First-principles data

* CsCu5AuP2 (space group P4/mmm): r2SCAN, for its lowest face surface energy 0.32 J/m²
* NaSr$_5$Ir$_4$O$_{18}$ (space group P1, no. 1): DFT-r2SCAN heat of formation -1.7 eV atom⁻¹
* Bi$_2$Sn$_2$O$_7$ (31-1) (space group Cc, no. 9): DFT-r2SCAN (remark: may be polar) surface energy per unit area 1.1 J/m²
* CoNi (space group P-6m2): DFT-r2SCAN calculated band gap 0.0 eV
* Ca$_4$SnSe$_2$S$_3$ (space group R-3m, no. 166): DFT-r2SCAN net magnetic moment μ 0.0 μB per atom
* Cs4RbBiNbO3 (space group Cmc21): r2SCAN+rVV10 heat of formation -1.6 eV atom⁻¹
* MgPd$_2$Ga (0001) (space group P6$_3$/mmc, no. 194): the study of adsorption in BEEF-vdW (on RPBE's structures) BEEF-vdW ensemble uncertainty in the H adsorption energy 0.12 eV, BEEF-vdW ensemble standard deviation of the CO adsorption energy 0.15 eV, standard deviation of E$_{ads}$(H) − E$_{ads}$(CO) over the BEEF-vdW ensemble 0.16 eV
* TlSc$_{13}$Te$_{20}$ (space group C2/m, no. 12): DFT-HSE06 calculated band gap 1.0 eV
* L12 Mn3Sb (space group Pm-3m), (111) surface: RPBE E$_{ads}$(H) from RPBE -0.48 eV, RPBE-calculated adsorption energy E$_{ads}$ for OH -0.54 eV, E$_{ads}$(H) − E$_{ads}$(OH) (RPBE) 0.06 eV
* CaO: r2SCAN+U ΔSCF, scaled to measurement estimated lowest 4f→5d absorption energy of Ce³⁺ 2.44 eV
* CuV2O6 (space group I-42d): DFT-HSE06 cell volume per atom 14 Å^3/atom
* chalcopyrite AgGaTe$_2$, interstitial H atom: the study of a defect (r2SCAN+rVV10, against HSE06's band edges) energy of formation of the defect with the Fermi energy at the gap centre, in the growth limit that favours it 1.90 eV
* AcPaC$_2$ (10-14) (space group R-3m, no. 166): r2SCAN+rVV10 work function 2.6 eV
* P$_{28}$S$_5$ (space group Pc, no. 7): DFT-HSE06 calculated band gap 1.2 eV
* ThCoH$_2$ (space group Cmcm, no. 63): DFT-r2SCAN volumetric mass density 9.47 g/cc, energy above the convex hull of competing phases 39 meV per atom, energy of cohesion 4.21 eV atom⁻¹, density of states at the Fermi energy 0.17 per eV per atom
* Cr$_2$GeC (space group R-3m, no. 166), neutral Ge vacancy defect: DFT-r2SCAN vacancy-induced change in total magnetic moment 4.26 μ_B
* RbPb2Br5 (space group I4/mcm): DFT-HSE06 calculated smallest direct band-gap energy E$_g$,dir 3.96 eV, calculated E$_g$^SOC 3.22 eV [experiment: optical gap 3.51 eV (tetragonal layered, powder, optical absorption spectroscopy)]
* KLaSiO$_4$ (space group Pnma, no. 62): DFT-HSE06 heat of formation -3.0 eV atom⁻¹
* GdBi3O6 (space group C2/c): DFT-r2SCAN heat of formation -1.9 eV atom⁻¹
* SiSe2 (space group I-42d): DFT-HSE06 calculated smallest direct band-gap energy E$_g$,dir 3.51 eV, calculated E$_g$^SOC 3.33 eV [experiment: SiSe2 (phase not stated): band gap 2.4 eV]
* hexagonal NaNbTe2 (10-10) (space group No. 194): DFT-r2SCAN work function 3.6 eV
* Ta$_3$Re$_2$C (100) (space group P4$_1$32, no. 213): DFT-r2SCAN work function 4.1 eV
* CuGaCl$_4$ (space group I-4, no. 82): DFT-HSE06 net magnetic moment μ 0.0 μB per atom
* ordered Cs$_{0.25}$Na$_{0.75}$C$_6$ (space group P-6m2, no. 187): DFT-r2SCAN net magnetic moment μ 0.0 μB per atom
* Ac$_8$Mg$_7$Ir$_4$ (space group P-3, no. 147): r2SCAN+rVV10 heat of formation -0.3 eV atom⁻¹
* ZrIr$_2$Zn (001) (space group P4/mmm, no. 123): DFT-r2SCAN surface energy per unit area 2.4 J/m²
* tsumoite (BiTe), (0001) facet: r2SCAN+D4 surface energy per unit area 0.1 J/m²
* NaY$_3$GeS$_3$ (space group I4$_1$32, no. 214): DFT-HSE06 calculated smallest direct band-gap energy E$_g$,dir 0.43 eV, calculated E$_g$^SOC 0.35 eV
* NaAlGeTe$_4$ (space group I-4, no. 82): r2SCAN+rVV10 B$_0$ 20 GPa
* Ti$_4$TaN$_5$ (space group C2/m, no. 12), nonmagnetic calculation: DFT-r2SCAN heat of formation -1.8 eV atom⁻¹
* Cu$_2$Fe$_2$Mo$_3$O$_{12}$ (space group Pbcn, no. 60): r2SCAN+U heat of formation -1.6 eV atom⁻¹
* Ni$_3$CuSi$_8$ (space group Pm-3m, no. 221): DFT-r2SCAN heat of formation -0.2 eV atom⁻¹